Ta5Nb4Pt [P4/mmm]; r2SCAN meta-GGA; volume per atom 17.7 Å³ per atom
GaBN₂ [P4̄m2, tetragonal]; DFT (PBEsol); volume per atom 8.4 Å³ per atom
CrBaO₄ [Cmcm, orthorhombic]; PET-MAD-S 1.6 (machine-learned potential); volume per atom 17.9 Å³ per atom [experiment: CrBaO4 (Pnma): volume 15.38 Å³/atom (diffraction)]
Sn₂Pb₂SeSTe₂ [Pmm2, orthorhombic]; r2SCAN meta-GGA; volume per atom 30.9 Å³ per atom
Hf₃S₅Te [R3, rhombohedral]; rev-vdW-DF2; volume per atom 23.9 Å³ per atom
HgZnCd₆S₆Te₂ [P1, triclinic]; r2SCAN meta-GGA; volume per atom 27.0 Å³ per atom
ZrTiAs2 [P63mc]; DFT (PBEsol); volume per atom 18.3 Å³ per atom
Al₂Rh [I4/mmm, tetragonal]; DFT (PBEsol) (remark: doubtful: it relaxed to a cell whose proportions differ from the given one's by over 8%); volume per atom 13.9 Å³ per atom